trigonal GaBP$_2$ [P3m1] by GGA-PBEsol → lattice constant a 3.488 Å, lattice constant c 5.907 Å
rhombohedral GeBi$_2$S$_2$Te$_2$ [R3m] by rVV10 → lattice constant a 4.215 Å, lattice constant c 40.43 Å, density 6.486 g/cm³, mean distance to the nearest neighbour 2.894 Å, mean spacing of the layers 13.48 Å
cubic CuCs$_2$F$_6$ [Fm$\bar{3}$m], point defect Rb$_{Cs}$, 12.5% Rb substitution by GGA-PBEsol → lattice constant a 8.801 Å, mean distance from the doped site to its 12 nearest neighbours 3.079 Å, change in volume per atom -1.654 %
orthorhombic Ni$_4$Ir$_2$FeGe [Pmmm], point defect Cu$_{Ni}$, doped with 12.5% copper, biaxially strained by -0.5% in the ordered crystal's own (100) plane by GGA-PBE → lattice constant a 3.743 Å, lattice constant b 5.112 Å, lattice constant c 5.175 Å, mean distance from the doped site to its 12 nearest neighbours 2.611 Å, change in volume per atom 0.343 %
cubic cesium lead bromide [Pm$\bar{3}$m] by DFT-LDA → lattice constant a 5.786 Å, density 4.970 g/cm³, mean distance to the nearest neighbour 3.133 Å, mean distance from Br to its 2 nearest neighbours 2.893 Å [experiment: a = 5.874 Å (cubic perovskite); CsPbBr3 (orthorhombic, Pnma): density 4.86 g/cm³]
MoWTe$_4$, point defect Sb$_{Te}$ (site 2 of 4) in a sheet, 1 out of 24 by GGA-PBE → lattice constant a 3.458 Å, lattice constant b 6.349 Å, height between the outermost atoms 4.265 Å, mean distance from the doped site to its 3 nearest neighbours 2.775 Å, change in area per atom -0.736 %
tetragonal barium calcium tungstate (Ba$_2$CaWO$_6$) [I4/m] by GGA-PBEsol → lattice constant a 5.880 Å, lattice constant c 8.413 Å [experiment: a = 5.936, c = 8.393 Å (powder X-ray diffraction)]
potassium tetrachloroaurate [P2_1/c, #14] by GGA-PBE → lattice constant a 9.146 Å, lattice constant b 6.587 Å, lattice constant c 12.49 Å [experiment: a = 8.619, b = 6.35, c = 12.169 Å (178 K, X-ray diffraction, on the paper's own axes)]
rhombohedral NbAlMg$_2$O$_6$ [R3] by GGA-PBE → lattice constant a 5.088 Å, lattice constant c 13.99 Å
tetragonal Pb$_5$S$_4$Te [I4/m] by GGA-PBEsol → lattice constant a 9.491 Å, lattice constant c 6.043 Å, density 7.881 g/cm³, mean distance to the nearest neighbour 2.915 Å, shortest distance between two atoms 2.890 Å
trigonal Cd$_3$Se$_2$Te [P3m1] by r2SCAN meta-GGA → lattice constant a 4.441 Å, lattice constant c 10.87 Å
trigonal Sn$_7$Si$_5$ [P3m1], point defect Al$_{Sn}$ (site 6 of 7), 14.3% Al substitution by GGA-PBEsol → lattice constant a 4.165 Å, lattice constant c 21.57 Å, mean distance from the doped site to its 4 nearest neighbours 2.648 Å, change in volume per atom -3.374 %
CuAu-ordered GaAlAs2 [P-4m2] by DFT-LDA → lattice constant a 3.973 Å, lattice constant c 5.614 Å
WMoGe2Si2 [Cmmm], Sb substituting for Ge, 1 in 12 by r2SCAN meta-GGA → lattice constant a 4.649 Å, lattice constant b 8.042 Å, lattice constant c 4.635 Å, mean distance from the doped site to its 10 nearest neighbours 2.736 Å, change in volume per atom 1.516 %
gallium nitride (GaN), (10$\bar{1}$0)-oriented film, with a thickness of about 11 Å by GGA-PBE → lattice constant a 3.219 Å, lattice constant b 5.244 Å, mean distance to the nearest neighbour 1.911 Å, height between the outermost atoms 9.257 Å
rhombohedral Cr$_3$Li$_2$TeO$_8$ [R$\bar{3}$m], point defect In$_{Cr}$, 1 out of 6 by GGA-PBEsol → lattice constant a 5.931 Å, lattice constant c 15.33 Å, mean distance from the doped site to its 6 nearest neighbours 2.170 Å, change in volume per atom 3.637 %
trigonal Al$_3$Ga$_3$PSb$_5$ [P3m1] by DFT-LDA → lattice constant a 4.228 Å, lattice constant c 20.75 Å
trigonal Ta$_2$Se$_3$Te [P3m1], point defect Bi$_{Se}$ (site 2 of 6), 1 out of 18 by PBE+D3(BJ) → lattice constant a 3.482 Å, lattice constant c 25.25 Å, mean distance from the doped site to its 3 nearest neighbours 2.930 Å, change in volume per atom 0.566 %
orthorhombic Hf$_3$CN$_2$ [Immm] by GGA-PBE → lattice constant a 3.237 Å, lattice constant b 4.567 Å, lattice constant c 9.713 Å, density 13.31 g/cm³, mean distance to the nearest neighbour 2.276 Å, shortest distance between two atoms 2.268 Å
monoclinic Zr$_2$Hf$_3$N$_5$ [C2/m] by r2SCAN meta-GGA → lattice constant a 5.566 Å, lattice constant b 3.219 Å, lattice constant c 13.28 Å
tetragonal AlCuPt$_2$ [P4/mmm] by GGA-PBE → lattice constant a 3.995 Å, lattice constant c 3.534 Å
HgZn3S4 [P3m1], Br substituting for S (site 4 of 4), under +0.75% of biaxial strain in the (0001) plane (on the ordered crystal's own axes), 25% Br by GGA-PBE → lattice constant a 3.958 Å, lattice constant c 14.53 Å, mean distance from the doped site to its 4 nearest neighbours 2.836 Å, change in volume per atom 12.15 %
rhombohedral Sn$_3$Ge$_3$N$_8$ [R3], point defect O$_{N}$ (next to 3 Sn), 1 out of 16 by GGA-PBEsol → lattice constant a 10.10 Å, lattice constant c 6.286 Å, mean distance from the doped site to its 3 nearest neighbours 2.040 Å, change in volume per atom 1.518 %
iridium palladium nickel silicide (Ir2PdNiSi4) [Pm] by GGA-PBEsol → lattice constant a 5.390 Å, lattice constant b 3.413 Å, lattice constant c 5.974 Å, density 10.00 g/cm³, mean distance to the nearest neighbour 2.373 Å, β of the conventional cell 90.36 °